Computed values

- ordered PbSe0.75Te0.25 (space group R-3m, no. 166): PBEsol cell volume per atom 30 Å³/atom
- cubic perovskite SrTiO3: PBEsol cell volume per atom 12 Å³/atom; vs lab value: volume = 11.85 Å³/atom (diffraction)